Simulation summary

crystal; space group; system; method; remark; result; experimental value
SnZnSe2; R3m; sheet, 2 layers; PBE+D3(BJ); doubtful; E_vac − E_VBM 4.62 eV; -
SnSrF₄; R-3m; sulfur on the fluorine site (SF) (next to 3 Sn and 1 Sr), 1 in every 16 substituted; PBEsol+D3(BJ); doubtful: it includes the strain energy of another functional's geometry; substitution energy E_sub 4.89 eV; -
Ba2LaCu2TaO8; P4/mmm; N substituting for O (2-fold site), 1 in 16; PBE; -; "cell length a 4.024 Å; length of lattice vector c 12.08 Å; average bond length at the dopant site (2 nearest neighbors) 1.981 Å; relative change in volume per atom -0.574 %"; -
A15 IrMo₃; -; gold on the iridium site (AuIr), 1 in every 8 substituted; MACE-MPA-0 (machine-learned potential); -; substitution energy E_sub 1.29 eV; -
cubic TaC; -; (001)-oriented surface, 6.7-Å-thick slab; MS2; doubtful: it includes the strain energy of another functional's geometry; surface formation energy 1.75 J/m^2; TaC (phase not stated): mean surface energy = 1.29 J/m² (1373 K)
AlN; -; (10-10)-oriented surface, 13.5-Å-thick slab; PBE+D3(BJ); -; electron affinity 2.99 eV; AlN (wurtzite, P63mc): electron affinity = 1.9 eV (298 K)
NiHfSi; -; (110) surface slab, ca. 10 Å thick, in the ordered crystal's own setting, outermost Hf sites occupied by Pd; PBE; -; electron work function 4.63 eV; -
InTe; P6₃/mmc; -; PBEsol; -; volume 29.6 Å³/atom; InTe (Fm-3m): volume = 29.22 Å³/atom (diffraction)